Calculated properties

GGA-PBEsol run on Al3As2Sb (I-4m2) finished: formation energy from the elements = -0.30 eV per atom
rev-vdW-DF2 run on SrCu4Sb2 (R-3m, #166) finished: calculated bandgap energy = 0.00 eV
r²SCAN run on CsAu (Fm-3m, #225) finished: volume = 48.2 Å3/atom; vs lab value: CsAu (Pm-3m): volume 38.60 Å³/atom (293 K, diffraction)
r²SCAN run on Sc4HfTiCo6 (I4/mmm, #139) (remark: doubtful) finished: average DOS within approximately ±0.4 eV of the Fermi level = 0.385 states/eV per atom, spin polarization near E_F = 41.66 %, highest spin magnetic moment among all atomic sites = 1.180 μ_B
WC run on BaIr2Sb2 (I4/mmm, #139) finished: average DOS within approximately ±0.2 eV of the Fermi level = 0.554 states/eV per atom
MACE-MPA-0 (machine-learned potential) run on IrAsTe (Pmn2_1, #31) finished: volume = 21.1 Å3/atom
GGA-PBEsol run on MgSbSe2I (C2/m, #12), +1.6% uniaxial strain along [100], other dimensions held finished: static relative permittivity = 28.0
MN12-SX run on K2NiF4-type Cs2CdCl4 finished: calculated minimum vertical band gap = 4.971 eV
optB88-vdW run on InScGe2O7 (C2, #5) (remark: doubtful: it includes the strain energy of another functional's geometry) finished: formation energy from the elements = -2.16 eV per atom
mTASK run on GaAl3As3Sb (Cm, #8) finished: calculated bandgap energy = 1.95 eV
GGA-PBEsol run on FePSe (Pmn2_1, #31) finished: lowest optical-branch frequency at the BZ center (negative for an imaginary mode) = 159.8 1/cm
r²SCAN+D3(BJ) run on Hf4TiS6Se4 (P3m1), +1% uniaxial strain along [1-100], other dimensions held (remark: without LO-TO splitting) finished: highest optical phonon frequency at Γ = 328 1/cm
GGA-PBEsol run on CsHg2InSe4 (I222) finished: θ_D^el = 120.6 K
HISS+SOC run on Ru4Al3Sn (Pmmm, #47) finished: volume = 13.8 Å3/atom
PET-OMAD-S+D3(BJ) (machine-learned potential) run on ScAs3Te6 (R3m, #160) finished: formation energy from the elements = -0.30 eV per atom
HSE run on LuAu2GaS4 (I-4) finished: formation energy from the elements = -0.80 eV per atom
MACE-MPA-0 (machine-learned potential) run on Sr2GeO4 (P2_1/m, #11) finished: formation energy from the elements = -2.61 eV per atom
r²SCAN run on Ba2SrCaCu (P4/mmm, #123), on the lattice of Ba2SrCaAg finished: phonon resistivity ρ_ph perpendicular to c at T = 300 K = 38.48 micro-ohm cm, 300 K lattice-scattering resistivity along c = 44.08 micro-ohm cm, electron-phonon mass enhancement parameter λ = 0.181, electron mean free path λ (300 K) = 10.72 nm
GGA-PBEsol run on YMo2B6 (P6/mmm, #191) finished: calculated bandgap energy = 0.00 eV
GGA-PBEsol run on MgCd2S2Se (P1, #1) (remark: doubtful: it relaxed to a cell whose proportions differ from the given one's by over 8%) finished: formation energy from the elements = -0.81 eV per atom
vdW-DF3-opt1 run on NbAu2 (I4/mmm, #139) finished: lowest optical-branch frequency at the BZ center (negative for an imaginary mode) = 131.2 1/cm
mBEEF run on Mg2AsPSe6 (R3, #146) (remark: doubtful: it includes the strain energy of another functional's geometry) finished: ΔE_mix vs. R-3 MgPSe3 and R-3 MgAsSe3 = 3.756 meV atom⁻¹
evGW@r²SCAN run on MgCN2 (R-3m, #166), -1% biaxial strain in the (0001) plane finished: calculated bandgap energy = 7.10 eV
HSE run on BaGe2O3 (Imma) finished: calculated minimum vertical band gap = 2.379 eV